Calculated properties

Sr3V2O8 in R-3m by HSE06 -> lattice constant a 5.643 Å, lattice constant c 20.06 Å, density 4.438 g/cm³, mean distance to the nearest neighbour 1.878 Å, shortest distance from O to its first shell of neighbours 1.680 Å, longest distance from O to its first shell of neighbours 1.707 Å; vs observed: a = 5.62, c = 20.113 Å (powder, 295 K, X-ray diffraction)
LiICl2 in No. 194 by HSE06 -> lattice constant a 4.090 Å, lattice constant c 15.21 Å, density 3.086 g/cm³, mean distance to the nearest neighbour 2.582 Å, shortest distance from Li to its first shell of neighbours 2.673 Å, longest distance from Li to its first shell of neighbours 2.673 Å
Sc2Cu2In intermetallic in No. 127 by r²SCAN -> lattice constant a 7.229 Å, lattice constant c 3.437 Å, density 6.135 g/cm³, mean distance to the nearest neighbour 2.675 Å
barium manganese iron oxide Ba3Mn2FeO9 in No. 156 by r²SCAN -> lattice constant a 5.564 Å, lattice constant c 6.835 Å, density 6.540 g/cm³, mean distance to the nearest neighbour 2.055 Å, shortest distance from Fe to its first shell of neighbours 1.903 Å, longest distance from Fe to its first shell of neighbours 2.116 Å
Ti8CdCu3 intermetallic in No. 12, +1.2% [001] uniaxial strain by r²SCAN -> lattice constant a 8.330 Å, lattice constant b 8.303 Å, lattice constant c 5.951 Å, density 5.912 g/cm³, mean distance to the nearest neighbour 2.740 Å, shortest distance from Ti to its first shell of neighbours 2.712 Å
Rb2CrCl2Br2 in I4/mmm, spins ferromagnetic by PBEsol -> lattice constant a 4.966 Å, lattice constant c 16.60 Å, density 3.680 g/cm³, mean distance to the nearest neighbour 2.763 Å
rubidium scandium gallium fluoride RbScGaF7 in No. 38 by r²SCAN -> lattice constant a 3.978 Å, lattice constant b 6.359 Å, lattice constant c 10.65 Å, density 4.107 g/cm³, mean distance to the nearest neighbour 2.078 Å
C2H8FN4O4P in Cc, -1% uniaxial strain along [001] by HSE06+D3 -> lattice constant a 6.573 Å, lattice constant b 6.979 Å, lattice constant c 16.17 Å, density 1.823 g/cm³, mean distance to the nearest neighbour 1.151 Å, shortest distance from F to its first shell of neighbours 1.572 Å; vs observed: C2H8FN4O4P (Cc): a = 6.657, b = 6.995, c = 16.288 Å (single crystal, 119.8 K, single-crystal X-ray diffraction, on the paper's own axes)
calcium rhodium germanide CaRh3Ge2 in No. 191, -1% [0001] uniaxial strain by r²SCAN -> lattice constant a 5.655 Å, lattice constant c 3.679 Å, density 8.052 g/cm³, mean distance to the nearest neighbour 2.594 Å, shortest distance from Ca to its first shell of neighbours 3.265 Å, longest distance from Ca to its first shell of neighbours 3.679 Å
TiNbMoCo intermetallic in No. 44 by r²SCAN -> lattice constant a 3.211 Å, lattice constant b 4.254 Å, lattice constant c 8.782 Å, density 8.185 g/cm³, mean distance to the nearest neighbour 2.665 Å
strontium iron ruthenium oxide SrFeRuO6 in No. 149 by r²SCAN -> lattice constant a 5.052 Å, lattice constant c 5.321 Å, density 4.809 g/cm³, mean distance to the nearest neighbour 1.935 Å
Sc3P2Bi in P63/mmc, -3% uniaxial strain along [0001] by r²SCAN -> lattice constant a 3.870 Å, lattice constant c 19.48 Å, density 5.335 g/cm³, mean distance to the nearest neighbour 2.694 Å, shortest distance from Sc to its first shell of neighbours 2.617 Å, longest distance from Sc to its first shell of neighbours 2.690 Å
V2Al5Fe in Cmmm, at 5 GPa by PBEsol -> lattice constant a 5.255 Å, lattice constant b 7.906 Å, lattice constant c 5.259 Å, density 4.449 g/cm³, mean distance to the nearest neighbour 2.600 Å, shortest distance from Al to its first shell of neighbours 2.574 Å
In7GaSb5As3 in No. 156, at 4 GPa by r²SCAN -> lattice constant a 4.363 Å, lattice constant c 28.91 Å, density 5.946 g/cm³, mean distance to the nearest neighbour 2.653 Å, shortest distance from Ga to its first shell of neighbours 2.595 Å, longest distance from Ga to its first shell of neighbours 2.615 Å
CdGeI4 in C2/m, at 2 GPa by r2SCAN+rVV10 -> lattice constant a 15.06 Å, lattice constant b 4.163 Å, lattice constant c 7.164 Å, density 5.804 g/cm³, mean distance to the nearest neighbour 2.964 Å, shortest distance from I to its first shell of neighbours 2.962 Å
CrCoCuIn intermetallic in No. 129 by PBEsol -> lattice constant a 4.154 Å, lattice constant c 6.260 Å, density 8.896 g/cm³, mean distance to the nearest neighbour 2.551 Å
In2SeS in P-6m2 by r2SCAN+D3(BJ) -> lattice constant a 3.946 Å, lattice constant c 16.64 Å, density 5.042 g/cm³, mean distance to the nearest neighbour 2.583 Å, shortest distance from In to its first shell of neighbours 2.540 Å, longest distance from In to its first shell of neighbours 2.794 Å
Cs3SbBr6 in No. 225 by r²SCAN -> lattice constant a 12.31 Å, density 3.556 g/cm³, mean distance to the nearest neighbour 3.164 Å
strontium silver arsenide SrAg6As2 in No. 123, at 12 GPa by r²SCAN -> lattice constant a 4.067 Å, lattice constant c 9.717 Å, density 9.140 g/cm³, mean distance to the nearest neighbour 2.699 Å, shortest distance from As to its first shell of neighbours 2.528 Å, longest distance from As to its first shell of neighbours 2.613 Å
magnesium cadmium mercury sulfide MgCd2Hg2S5 in No. 160, at 4 GPa by r²SCAN -> lattice constant a 4.067 Å, lattice constant c 49.65 Å, density 5.678 g/cm³, mean distance to the nearest neighbour 2.473 Å, shortest distance from Mg to its first shell of neighbours 2.396 Å, longest distance from Mg to its first shell of neighbours 2.432 Å
Ir21B6Sn2 in No. 225 by r²SCAN -> lattice constant a 11.50 Å, density 18.97 g/cm³, mean distance to the nearest neighbour 2.321 Å, shortest distance from Ir to its first shell of neighbours 2.254 Å, longest distance from Ir to its first shell of neighbours 2.709 Å
strontium aluminum hafnium oxide SrAl2HfO6 in No. 187 by PBEsol -> lattice constant a 3.456 Å, lattice constant c 12.60 Å, density 5.301 g/cm³, mean distance to the nearest neighbour 2.036 Å
CaMgHg2Zn3S7 in No. 8, at 1.5 GPa by HSE06 -> lattice constant a 29.10 Å, lattice constant b 3.994 Å, lattice constant c 5.593 Å, density 4.611 g/cm³, mean distance to the nearest neighbour 2.393 Å, shortest distance from S to its first shell of neighbours 2.314 Å
Ti5In intermetallic in No. 65, -0.75% [010] uniaxial strain by r²SCAN -> lattice constant a 4.168 Å, lattice constant b 12.45 Å, lattice constant c 4.123 Å, density 5.496 g/cm³, mean distance to the nearest neighbour 2.872 Å, shortest distance from In to its first shell of neighbours 2.931 Å